1. Ca3SeC3 (P-6m2), -2.25% uniaxial strain along [0001], other dimensions held: SevenNet-l3i5 (machine-learned potential) E_strained − E_unstrained 3.447 meV per atom, uniaxial stress (tension positive) -2.575 GPa
2. rhombohedral KLaTe2 (R3m): MS2 (remark: doubtful: it includes the strain energy of another functional's geometry) enthalpy of formation -1.53 eV per atom
3. orthorhombic AgCuAlIn3 (I212121): PET-OMat-S (machine-learned potential) highest phonon frequency at q = 0 for the cell used in the calculation 200.8 cm-1, AgCuIn4–AgCuAl4 mixing energy (P4/mmm endmembers as reference) 44.01 meV per atom
4. B6P2AsSb3 (P3m1), -2.4% biaxial strain in the (10-10) plane, other dimensions held: HISS calculated band gap Eg 0.52 eV
5. orthorhombic YBiO2Se (Cmcm): MACE-MPA-0 (machine-learned potential) mean atomic volume 18.6 Å3/atom
6. tetragonal SrMg2Sn2 (I4/mmm): MACE-MPA-0 (machine-learned potential) (remark: without LO-TO splitting) highest Γ-point phonon frequency 222 cm-1
7. cubic NbCoCuAl (F-43m): DFT (r2SCAN) calculated band gap Eg 0.20 eV
8. pyrochlore Sc2Si2O7 (Fd-3m): vdW-DF mean atomic volume 9.6 Å3/atom; vs experiment: Sc2Si2O7 (C2/m): volume = 11.47 Å³/atom (diffraction)
9. orthorhombic tantalum disilicide (Fddd), [100], [001] shear strain component = +6.75%: hybrid DFT (HSE06) (remark: without LO-TO splitting) highest Γ-point phonon frequency 469 cm-1
10. 8H-ZnS (P63mc): hybrid DFT (HSE06) calculated band gap Eg 3.39 eV; vs experiment: band gap = 3.83 eV (8H)
11. hexagonal lithium peroxide: DFT (r2SCAN) mean atomic volume 8.0 Å3/atom; vs experiment: volume = 8.37 Å³/atom (diffraction)
12. tetragonal KLiS (P4/nmm): LAK enthalpy of formation -1.45 eV per atom